Formula  Space group  Case  experimental value  Theory  Remark  Result
H4MnO2Br2  C2/m  +3% [010] uniaxial strain, lateral dimensions fixed  -  PBEsol  not the ground state  maximum atom-resolved spin moment 4.442 Bohr magnetons; total energy per atom referenced to zero strain 1.287 meV per atom; uniaxial stress σ (positive in tension) 1.206 GPa
Hf3VS8  P-3m1  +1% biaxial strain parallel to (0001)  -  HSE03  -  maximum atom-resolved spin moment 1.141 Bohr magnetons
Na2LiFe6F18  P321  -  -  r2SCAN  -  maximum atom-resolved spin moment 4.190 Bohr magnetons
CrOBr  -  2D slab, strained +3% along both in-plane axes  -  PBE  -  maximum atom-resolved spin moment 2.597 Bohr magnetons
InVS2Se2  P3m1  -  -  HSE06  -  maximum atom-resolved spin moment 1.172 Bohr magnetons
CsTiOSe  Pmm2  on the lattice of RbTiOSe  -  PW91+U  -  maximum atom-resolved spin moment 0.831 Bohr magnetons
Bi2Fe2Co2O9  P21/c  -  -  r2SCAN  -  maximum atom-resolved spin moment 4.050 Bohr magnetons
MgZnCr2O6  R3  -  -  r2SCAN  -  maximum atom-resolved spin moment 2.310 Bohr magnetons
LiFeSi2O6 pyroxene  C2/c  -  -  PBE+U  -  maximum atom-resolved spin moment 4.340 Bohr magnetons
Mn3FeF10  P21/c  -  -  PBE+U  -  maximum atom-resolved spin moment 4.660 Bohr magnetons
Ni3AuAg2  P-3m1  using the Ni3AuIn2 cell parameters  -  PBE  -  maximum atom-resolved spin moment 0.235 Bohr magnetons; intraband plasma frequency ωp (isotropic average) 4.066 eV; basal-plane Drude plasma energy ħω_p 3.902 eV; ωp ∥ c 4.375 eV; mean ρ0 × λ over crystal directions 10.11 10⁻¹⁶ Ω m²; basal-plane resistivity scaling figure of merit (ρ0λ) 10.54 10⁻¹⁶ Ω m²
K3Fe2ZnF9  P4/mmm  -  -  r2SCAN  -  maximum atom-resolved spin moment 3.700 Bohr magnetons
MnCoSi2O6  C2/c  -  -  PBE+U  -  maximum atom-resolved spin moment 4.640 Bohr magnetons
MgFeCr4O8  Imm2  -1.5% uniaxial deformation along [100]  -  PBEsol  -  maximum atom-resolved spin moment 3.525 Bohr magnetons
CuMnSbO4  Pnma  -  -  r2SCAN  -  maximum atom-resolved spin moment 4.540 Bohr magnetons
HFeO2  P-1  at 6 GPa  HFeO2 (goethite, Pnma) at ambient pressure: ordered moment 3.8 μB (for Fe)  MS2  -  maximum atom-resolved spin moment 3.918 Bohr magnetons
La3VO6  Cmc21  -  -  r2SCAN  -  maximum atom-resolved spin moment 1.780 Bohr magnetons
FePO4  Cmcm  -  FePO4 (Pnma): ordered moment 4.15 μB (for Fe, at 2 K, by neutron diffraction, on a powder)  PBEsol  -  maximum atom-resolved spin moment 3.727 Bohr magnetons
Ba4Co3F14  P-62m  -  -  r2SCAN  -  maximum atom-resolved spin moment 2.730 Bohr magnetons
Ca2FeB2O6  P21/c  -  -  r2SCAN  -  maximum atom-resolved spin moment 3.640 Bohr magnetons
BaNb2V2O11  R-3m  -  -  r2SCAN  -  maximum atom-resolved spin moment 0.000 Bohr magnetons
MgMnO3  I4/mcm  -  MgMnO3 (R-3): ordered moment 2.527 μB (for Mn, 3 K, powder neutron diffraction)  RPBE  -  maximum atom-resolved spin moment 2.476 Bohr magnetons
Hf2TaTiO8  Pmm2  -  -  r²SCAN+rVV10  -  maximum atom-resolved spin moment 0.885 Bohr magnetons
GdOBr  P4/nmm  -3% biaxial (001) strain at constant perpendicular cell length  -  HSE06  -  maximum atom-resolved spin moment 6.846 Bohr magnetons